Simulation summary

Crystal; Symmetry; System; experiment; Method; Volume [Å³ per atom]
CaRhAs; P2₁3; -; -; SevenNet-0 (machine-learned potential); 22
Sc₂AsSb; R3̄m; biaxially strained by +1.5% in the (101̄0) plane; -; mBEEF; 23
LaZnAl₂Sn; I4mm; -; -; PET-OMAD-S (machine-learned potential); 21
In₄SeS; R3̄m; at p = 4 GPa; -; SevenNet-0 (machine-learned potential); 24
BaMnZnF₆; P312; -; -; HSE; 16
CrPt4CoP; P4/mmm; -; -; PET-OMat-S (machine-learned potential); 15
Ti6PdIn; Pm-3; at 1.5 GPa; -; HSE; 17
CaSnTeO₆; P312; -; -; SG4; 14
Cu3Pb; Pmmn; -; -; PET-OMat-S (machine-learned potential); 16
HfTiGe; P4/nmm; +3% biaxial strain in the (110) plane; -; LAK; 19
MnAu₂Ga; Pmmm; -; -; r²SCAN; 17
CaPdAl₂Ge; I4mm; -; -; r2SCAN+rVV10+SOC; 19
C₁₀H₈I₂N₂Pt; C2/c; -; volume 13.24 Å³/atom (295 K, diffraction); r2SCAN+D3(BJ); 13
Cd2Zn3Se3Te2; R3m; at 1 GPa; -; PET-OMAD-S (machine-learned potential); 26
Ta₄IrCu₃; Pmmm; -; -; SG4; 15
Ca₄LiSn₂; R3̄m; -; -; LDA; 28